Calculated properties

| Compound | Symmetry | expt. | Functional | Static dielectric constant |
|---|---|---|---|---|
| AlAsS$_{4}$ | I222, orthorhombic | - | r2SCAN and r2SCAN+rVV10 | 5.6 |
| cation-ordered rock-salt Li$_{3}$NbO$_{4}$ | - | static permittivity 15.8 (polycrystal, microwave dielectric measurement) | r²SCAN | 17.3 |
| Pt$_{2}$SSe | P-4m2, tetragonal | - | r²SCAN | 14.9 |
| O$_{7}$P$_{2}$Pd$_{2}$ | C2/c, monoclinic | - | r²SCAN | 6.3 |